First-principles data

At the hybrid DFT (HSE06) level, AgLi<sub>2</sub>PS<sub>4</sub> (space group I-42m) (applied [100]–[001] shear of +6.75%) shows a calculated band gap of 3.28 eV. At the DFT (r2SCAN) level, Rb<sub>2</sub>PdSe<sub>2</sub> (space group Immm) (at the lattice parameters of Cs<sub>2</sub>PdSe<sub>2</sub>) shows a mean distance to the nearest neighbour of 2.976 Å and a mean distance from the Rb site to its 17 nearest neighbours of 4.036 Å. At the DFT (r2SCAN) level, In<sub>3</sub>AsSb<sub>2</sub> (space group P-4m2) shows a volume of 32.9 Å³ per atom. At the HISS level, CdB<sub>2</sub>GeO<sub>6</sub> (space group R-3) (at the lattice parameters of MgB<sub>2</sub>GeO<sub>6</sub>) shows a calculated smallest direct gap of 7.927 eV. According to hybrid DFT (HSE06), CsMg<sub>2</sub>Cl<sub>5</sub> (space group C2) has a calculated band gap of 6.20 eV. At the GFN1-xTB (tight binding) level, GeSi<sub>5</sub> (space group I-4m2) (-1.6% axial strain in the [001] direction) shows an energy relative to the unstrained cell of 1.491 meV/atom and a uniaxial stress, positive in tension of -1.319 GPa. According to r2SCAN+rVV10, ScSb (space group P6<sub>3</sub>/mmc) (at 0.5 GPa) has a density of states within about 0.2 eV of the Fermi level of 0.190 states/eV per atom and a mean Fermi velocity of 5.051 10⁵ m/s. According to DFT (r2SCAN), TiSiN<sub>2</sub>O (space group Cc) has a formation energy of -1.93 eV per atom. At the vdW-DF level, Nb<sub>3</sub>B<sub>4</sub> (space group Immm) shows a volume of 10.8 Å³ per atom. Experiment gives it a volume of 10.97 Å³/atom (diffraction). According to DFT (PBEsol), CsNdS2 (space group P63/mmc) has a volume of 29.6 Å³ per atom. According to PET-MAD-S 1.6 (machine-learned potential), In<sub>2</sub>Al<sub>2</sub>PAs<sub>3</sub> (space group P3m1) (remark: without LO-TO splitting) has a highest zone-center phonon frequency of 426 cm⁻¹. At the DFT (LDA) level, Mg<sub>4</sub>LaSi<sub>3</sub> (space group P4/mmm) shows a formation energy of -0.35 eV per atom. At the hybrid DFT (HSE06) level, BaLu<sub>2</sub>Ag<sub>3</sub> (space group P4/mmm) shows a formation energy of -0.25 eV per atom. At the DFT (PBEsol) level, ScZn<sub>2</sub>Al (space group P4/mmm) (at the lattice parameters of ScZn<sub>2</sub>Ga) shows a resistivity times mean free path, ρλ (in the basal plane) of 9.051 10⁻¹⁶ Ω m² and a resistivity times mean free path, ρλ (along c) of 8.374 10⁻¹⁶ Ω m². According to HISS, In<sub>2</sub>GeTe (space group I-42d) (-1.6% isotropic strain within the (001) plane) has a calculated smallest direct gap of 0.834 eV, an energy relative to the unstrained cell of 3.670 meV/atom and a mean in-plane stress, positive in tension of -1.168 GPa. According to DFT (PBEsol), AgBa<sub>2</sub>ReO<sub>6</sub> (space group Fm-3m) has a formation energy of -2.03 eV per atom. According to MEAM (force field), L10 FePt (space group P4/mmm) (+3% axial strain in the [100] direction) (remark: without LO-TO splitting) has a highest zone-center phonon frequency of 236 cm⁻¹. At the PET-OMat-S (machine-learned potential) level, GeSiS<sub>4</sub> (space group I-4) shows an elastic constant C44 of 23.37 GPa, a Poisson's ratio (Hill average) of 0.205, a longitudinal speed of sound in a polycrystal of 4.048 km/s, a transverse speed of sound in a polycrystal of 2.466 km/s and an elastic Debye temperature of 279.5 K. According to DFT (r2SCAN), SrAg<sub>2</sub>Te<sub>2</sub> (space group P-3m1) has a density of 6.294 g/cm³, a mean distance to the nearest neighbour of 2.973 Å, a lattice constant a of 4.697 Å, a lattice constant c of 7.715 Å and a mean distance from the Te site to its 7 nearest neighbours of 3.073 Å. At the AM05 level, Ni<sub>2</sub>Sn (space group Pmmn) shows a volume of 13.8 Å³ per atom. At the DFT (PBEsol) level, L12 FePd<sub>3</sub> (+1.5% isotropic strain within the (110) plane) shows a density of states within about 0.2 eV of the Fermi level of 0.916 states/eV per atom, a mean Fermi velocity of 2.931 10⁵ m/s, a spin polarisation near the Fermi level of -48.75 %, a largest spin moment on one atom of 3.345 μB, an energy relative to the unstrained cell of 6.773 meV/atom and a mean in-plane stress, positive in tension of 5.069 GPa. Experimentally, unstrained FePd3 (AuCu3 type, Pm-3m) has an ordered moment of 2.73 μB (for Fe, literature value, atomic order possibly incomplete). At the hybrid DFT (HSE06) level, PbSi4C3Ge2 (space group Cm) (remark: doubtful) shows a calculated band gap of 0.22 eV. According to hybrid DFT (HSE06), CdLa<sub>3</sub>O (space group Pm-3m) (uniaxially strained by +2% along [110], zero transverse strain) has a calculated band gap of 0.00 eV. According to hybrid DFT (HSE06), K<sub>4</sub>CuP<sub>2</sub>S<sub>8</sub> (space group P-1) has a density of 2.183 g/cm³, a mean distance to the nearest neighbour of 2.368 Å, a lattice constant a of 6.523 Å, a lattice constant b of 6.880 Å, a lattice constant c of 9.266 Å and a mean distance from the Cu site to its 4 nearest neighbours of 2.323 Å. According to DFT (r2SCAN), GaSiCN (space group P3m1) (remark: without LO-TO splitting) has a highest zone-center phonon frequency of 796 cm⁻¹. At the rev-vdW-DF2 level, SiGeCl<sub>4</sub> (space group Pmn2<sub>1</sub>) shows an energy of mixing from SiCl2 and GeCl2 in the Pnma structure of 4.912 meV/atom. According to HISS, In<sub>3</sub>Ga<sub>4</sub>NAs<sub>6</sub> (space group Cm) has a volume of 22.5 Å³ per atom. According to sX-LDA, LiCuAl<sub>2</sub>Se<sub>4</sub> (space group I-42m) has a calculated smallest direct gap of 2.649 eV. At the hybrid DFT (HSE06) level, ScGaAl<sub>2</sub>N<sub>4</sub> (space group P-42m) (uniaxially strained by -4.5% along [001], zero transverse strain) shows a calculated band gap of 4.40 eV. According to hybrid DFT (HSE06), CaGd<sub>2</sub>InS (space group P4/mmm) (remark: not the ground state) has a calculated band gap of 0.00 eV. At the DFT (r2SCAN) level, ZnAg<sub>6</sub>Al (space group P-6m2) (at the lattice parameters of MgAg<sub>6</sub>Al) shows a resistivity from phonons at 300 K (in the basal plane) of 9.430 μΩ cm, a resistivity from phonons at 300 K (along c) of 6.409 μΩ cm, an electron-phonon coupling constant λ of 0.374 and an electrons' mean free path at 300 K of 14.64 nm. At the HSE12s level, TaV<sub>2</sub>SiC<sub>4</sub> (space group P3m1) (at 4.5 GPa) shows a calculated band gap of 0.00 eV.